MoZn7 (space group Fm-3m)
functional: DFT-r2SCAN
atomic volume: 14.3 Å³/atom

VMo2O6 (space group P42/mnm, #136)
functional: DFT-HSE06
atomic volume: 10.7 Å³/atom

Mg7Al22O40 (space group Cm, #8)
functional: DFT-r2SCAN
atomic volume: 9.4 Å³/atom

Sr2Mg2P3 (space group C2/m, #12)
functional: DFT-r2SCAN
atomic volume: 24.1 Å³/atom

Ti4CN2 (space group Cmcm)
functional: DFT-r2SCAN
atomic volume: 10.6 Å³/atom

MgInF5 (space group C2/c, #15)
functional: r²SCAN+rVV10
atomic volume: 13.8 Å³/atom

Ni2GeP (space group Pbcm)
functional: DFT-r2SCAN
atomic volume: 13.0 Å³/atom

FeCo3B4 (space group Pm)
functional: DFT-r2SCAN
atomic volume: 7.7 Å³/atom

LaNi4Ga (space group P-6m2, #187)
functional: DFT-r2SCAN
atomic volume: 14.7 Å³/atom

Lu3Os4Si13 (space group Pm-3n, #223)
functional: DFT-r2SCAN
atomic volume: 16.6 Å³/atom

NiTa3S6 (space group P6322, #182)
functional: DFT-r2SCAN
atomic volume: 17.3 Å³/atom

Sr2MgWO6 (space group Fm-3m), no spin
functional: DFT-r2SCAN
atomic volume: 12.4 Å³/atom

Heusler ScPd2Al, spin polarization neglected
functional: DFT-r2SCAN
atomic volume: 16.1 Å³/atom

Fe13Ge2 (space group P-1, #2)
functional: DFT-PBEsol
atomic volume: 11.2 Å³/atom

LiCrVO4 (space group Imma, #74)
functional: r²SCAN+U
atomic volume: 10.1 Å³/atom

MnCo5Ga2 (space group P4/mmm)
functional: DFT-r2SCAN
atomic volume: 11.6 Å³/atom

strontium thioaluminate (space group Fddd, #70)
functional: DFT-r2SCAN
atomic volume: 23.5 Å³/atom

La4CoO8 (space group Cmmm, #65)
functional: r²SCAN+U
atomic volume: 13.8 Å³/atom

rock-salt lutetium monoselenide (space group Fm-3m, #225)
functional: DFT-r2SCAN
atomic volume: 22.2 Å³/atom
observed: volume 21.67 Å³/atom (diffraction)

HfMoAl (space group Amm2, #38)
functional: DFT-r2SCAN
atomic volume: 17.5 Å³/atom

Pt5Ga2Al (space group Pbam, #55)
functional: DFT-r2SCAN
atomic volume: 14.8 Å³/atom

NaLi2Cu(CO3)(PO4) (space group P21/m, #11)
functional: r²SCAN+U
atomic volume: 10.4 Å³/atom

delafossite LaCuO2
functional: r²SCAN+U
atomic volume: 18.1 Å³/atom
observed: volume 18.10 Å³/atom (diffraction)

LiCuTe (space group F-43m, #216)
functional: DFT-r2SCAN
atomic volume: 18.9 Å³/atom